With DFT (PBE), we obtain for the (010) surface of W2Si3Ge (Amm2) (4.6 Å film) a vacuum work function of 4.62 eV.
Calculations on the (100) surface of Ni2GeSi (Pmn21) (5.1 Å film) with DFT (PBE) yield a vacuum work function of 4.51 eV.
With DFT (PBEsol), we obtain for a (001) slab of rock-salt CHf (Fm-3m) (13.8 Å thin film) a vacuum work function of 4.13 eV. In experiments on CHf (Fm-3m), the work function is 4.63 eV.
Calculations on a (110) slab of MoNW (P2/m) (4.9 Å thin film) with r2SCAN meta-GGA yield a vacuum work function of 4.64 eV.
Calculations on a (110) slab of Al2CuNi (P4/mmm) (8.3 Å thin film) with DFT (PBE) yield a vacuum work function of 4.70 eV.
With DFT (PBE), we obtain for the (100) surface of ZrTiPt2Si2 (Pmn21) (3.9 Å film) a vacuum work function of 4.31 eV.
With DFT (PBEsol), we obtain for a (111) film of Sc (about 8 Å thick, with Ti for the outermost Sc) (remark: doubtful) a vacuum work function of 4.03 eV.
Calculations on a (110) slab of InLi3 (Fm-3m) (7.0 Å thin film) with DFT (PBEsol) yield a vacuum work function of 3.26 eV.
With DFT (PBEsol), we obtain for a (010) slab of GeNiPdSi (P21/m) (3.4 Å thin film) a vacuum work function of 4.64 eV.
Calculations on a (100) slab of CGe2Pb2Sn (I-4m2) (6.2 Å thin film) with DFT (PBEsol) yield a vacuum work function of 4.12 eV.
With DFT (PBE), we obtain for the (10-10) surface of Hf2TiCN2 (P-3m1) (11.0 Å film) a vacuum work function of 3.64 eV.
Calculations on a (100) slab of tetragonal C2Y (I4/mmm) (3.6 Å thin film) with DFT-LDA yield a vacuum work function of 3.95 eV.
Calculations on a (010) slab of ordered Zr0.5Ti0.5Si2 (Pmmn) (3.6 Å thin film) with PBE+rVV10L yield a vacuum work function of 4.20 eV.
Calculations on a (11-20) slab of AsCaMn2P (P3m1) (7.5 Å thin film) with r2SCAN meta-GGA (remark: doubtful) yield a vacuum work function of 3.65 eV.
Calculations on a (010) slab of ordered W0.8Mo0.2 (Fmmm) (6.8 Å thin film) with DFT (PBE) yield a vacuum work function of 4.83 eV.
With rVV10, we obtain for the (11-20) surface of Ni2PAs (P-6m2) (5.2 Å film) a vacuum work function of 5.07 eV.
With r2SCAN meta-GGA, we obtain for a slab model of the (110) surface of Li (around 10 angstroms thick, outermost lithium swapped out for silver) a vacuum work function of 3.77 eV.
Calculations on a (010) slab of CHf2N (Pmmn) (6.9 Å thin film) with r2SCAN meta-GGA yield a vacuum work function of 2.76 eV.
With PBE+D3(BJ), we obtain for a 2D form of BrOTi (Pmmn) (2 monolayers) a vacuum work function of 4.78 eV.
Calculations on a (100) slab of TiW (Cmmm) (6.3 Å thin film) with DFT-LDA yield a vacuum work function of 4.06 eV.
Calculations on a (100) film of TiSi (about 10 Å thick, with V for the outermost Si) with DFT (PBEsol) yield a vacuum work function of 3.94 eV.
Calculations on a slab model of the (001) surface of Fe (around 13 angstroms thick, outermost iron swapped out for tantalum) with DFT (PBE) yield a vacuum work function of 4.84 eV.
With r2SCAN+rVV10, we obtain for a (100) slab of B2Ru (Pmmn) (5.7 Å thin film) a vacuum work function of 5.12 eV.
Calculations on the (100) surface of HfZrCu (I4mm) (4.7 Å film) with r2SCAN+SOC yield a vacuum work function of 3.55 eV.